1. anatase-type ZrO2 [I41/amd]: DFT (PBEsol) lattice parameter a 4.001 Å, unit-cell edge length c 10.66 Å, mass per unit volume 4.796 g cm⁻³, average distance from each atom to its closest neighbor 2.067 Å, min. Zr–1NN distance 2.067 Å, distance from zirconium to the furthest atom in its first coordination sphere 2.146 Å; vs measured: ZrO2 (phase not stated): density 5.89 g/cm³
2. N7Ti4Zr3 [Immm], -1% (100) biaxial strain: DFT (PBE) lattice parameter a 3.134 Å, b 4.385 Å, unit-cell edge length c 21.63 Å, mass per unit volume 6.293 g cm⁻³, average distance from each atom to its closest neighbor 2.151 Å, min. Ti–1NN distance 2.116 Å
3. Mo5Nb [Cmmm]: DFT (LDA) lattice parameter a 3.136 Å, b 13.31 Å, unit-cell edge length c 4.432 Å, mass per unit volume 10.28 g cm⁻³, average distance from each atom to its closest neighbor 2.694 Å
4. cubic SrSnO3 [Pm-3m]: DFT (PBEsol) lattice parameter a 4.055 Å, mass per unit volume 6.333 g cm⁻³, average distance from each atom to its closest neighbor 2.196 Å, min. Sr–1NN distance 2.867 Å, distance from strontium to the furthest atom in its first coordination sphere 2.867 Å; vs measured: SrSnO3 (orthorhombic, Pnma): density 6.56 g/cm³ (powder, X-ray density)
5. MgCdZn2O4 [P3m1], -1.5% biaxial strain in the (0001) plane: DFT (PBE) lattice parameter a 3.303 Å, unit-cell edge length c 11.15 Å, mass per unit volume 5.223 g cm⁻³, average distance from each atom to its closest neighbor 2.008 Å, min. Mg–1NN distance 1.984 Å, distance from magnesium to the furthest atom in its first coordination sphere 2.001 Å
6. ZrMn6Sn6 [P6/mmm]: DFT (PBE) lattice parameter a 5.400 Å, unit-cell edge length c 8.954 Å; vs measured: a = 5.462, c = 8.992 Å (300 K, neutron powder diffraction)
7. AlAs2B [Cm], +1.5% (001) biaxial strain: DFT (PBEsol) lattice parameter a 14.87 Å, b 3.494 Å, unit-cell edge length c 10.73 Å, mass per unit volume 4.065 g cm⁻³, average distance from each atom to its closest neighbor 2.149 Å, min. As–1NN distance 1.959 Å
8. AlAsInSb [Pm], uniaxial strain ∥ [100]: +1.5%: DFT (r2SCAN) lattice parameter a 7.622 Å, b 4.308 Å, unit-cell edge length c 7.529 Å, mass per unit volume 4.844 g cm⁻³, average distance from each atom to its closest neighbor 2.586 Å, min. As–1NN distance 2.477 Å
9. Ca6Cr5O15 [P1]: PBE+U lattice parameter a 6.835 Å, b 6.855 Å, unit-cell edge length c 6.877 Å
10. Bi2KLiO6 [R32]: DFT (PBEsol) lattice parameter a 5.745 Å, unit-cell edge length c 14.27 Å, mass per unit volume 6.841 g cm⁻³, average distance from each atom to its closest neighbor 2.154 Å
11. BrCaCsI2 [Pmmm], +1% (001) biaxial strain: DFT (PBEsol) lattice parameter a 4.515 Å, b 5.603 Å, unit-cell edge length c 8.193 Å, mass per unit volume 4.059 g cm⁻³, average distance from each atom to its closest neighbor 3.190 Å, min. Br–1NN distance 2.802 Å; vs measured: BrCaCsI2 (phase not stated): density 3.9 g/cm³ (single crystal, Eu-doped)
12. Bi4CaCd4Sr [P2/m]: DFT (PBEsol) lattice parameter a 7.718 Å, b 4.806 Å, unit-cell edge length c 8.276 Å, mass per unit volume 7.646 g cm⁻³, average distance from each atom to its closest neighbor 3.018 Å, β (conventional cell) 90.19 degrees